{"compound": "B1 sodium fluoride", "system": "oxygen substituting for fluorine (O_F), 1 in 16", "method": "DFT-PBEsol", "substitution energy [eV]": 4.59}
{"compound": "YScInN3 (11-20)", "space_group": "No. 156", "system": "5.0 Å film", "method": "DFT-HSE06", "computed direct band gap [eV]": 1.145}
{"compound": "In2Al2PAs3 (010)", "space_group": "No. 8", "system": "6.1 Å film", "method": "PBEsol+D3", "IP [eV]": 5.15}
{"compound": "orthorhombic OsB2", "space_group": "Pmmn", "system": "neutral B vacancy, 24-atom cell, B-rich", "method": "WC", "remark": "doubtful: it includes the strain energy of another functional's geometry", "E_f [eV]": 1.14}
{"compound": "Sn2STe (010)", "space_group": "No. 8", "system": "8.5 Å film", "method": "DFT-PBEsol", "average nearest-neighbor distance [Å]": 2.723, "distance between the top and bottom atomic planes of the slab [Å]": 6.524, "minimum atomic pair distance r_min [Å]": 2.634}
{"compound": "PbAs2Se2Te2", "space_group": "R-3m", "system": "sheet, 2 layers", "method": "HSEsol", "IP [eV]": 5.32}
{"compound": "Ga6P3Sb2As (100)", "space_group": "No. 5", "system": "6.1 Å film", "method": "PBE+D3(BJ)", "remark": "doubtful: it includes the strain energy of another functional's geometry", "surface energy [J/m2]": 0.80}
{"compound": "beta-silver(I) telluride", "system": "neutral vacancy on the silver sublattice (V_Ag) (8-fold site), 24-atom cell", "method": "DFT-r2SCAN", "near-Fermi-level density of states (DOS, window half-width ≈ 0.4 eV) [states/eV per atom]": 0.298}
{"compound": "Cd2HgS2Se", "space_group": "P3m1", "system": "neutral Hg-on-Cd antisite (next to 4 S), 24-atom cell, from the pure elements", "method": "DFT-PBE", "E_f [eV]": 1.02}
{"compound": "TaTiSi2", "space_group": "Cmmm", "system": "(100) surface, 8.9 Å film", "method": "PET-OMat-S (machine-learned potential)", "surface energy [J/m2]": 1.81}
{"compound": "cuprite (dicopper oxide)", "system": "(111) face, 7.4 Å film", "method": "DFT-PBEsol", "IP [eV]": 4.89, "experimental value": "ionisation energy = 5.78 eV ((111) face, 90 K, 6 eV laser photoemission)"}
{"compound": "wurtzite aluminium nitride (11-20)", "system": "4.7 Å film", "method": "DFT-PBE", "remark": "doubtful: it includes the strain energy of another functional's geometry", "surface energy [J/m2]": 2.55}
{"compound": "Hf3Ti3C2N4", "space_group": "No. 8", "system": "neutral vacancy on the hafnium sublattice (V_Hf) (next to 3 C and 3 N), 36-atom cell, from the pure elements", "method": "MACE-MPA-0 (machine-learned potential)", "E_f [eV]": 4.74}
{"compound": "K2ClI", "space_group": "R-3m", "system": "(11-20) surface, 9.1 Å film", "method": "DFT (LDA)", "average nearest-neighbor distance [Å]": 3.064, "distance between the top and bottom atomic planes of the slab [Å]": 7.223, "minimum atomic pair distance r_min [Å]": 2.942}
{"compound": "CoNi2Si6 (10-10)", "space_group": "No. 164", "system": "13.2 Å film", "method": "DFT (LDA)", "remark": "doubtful: it includes the strain energy of another functional's geometry", "surface energy [J/m2]": 1.96}
{"compound": "Ti4NbReIr2", "space_group": "No. 166", "system": "neutral rhenium-on-iridium antisite (Re_Ir), 32-atom cell, from the pure elements", "method": "optB88-vdW", "remark": "doubtful: it includes the strain energy of another functional's geometry", "E_f [eV]": 1.40}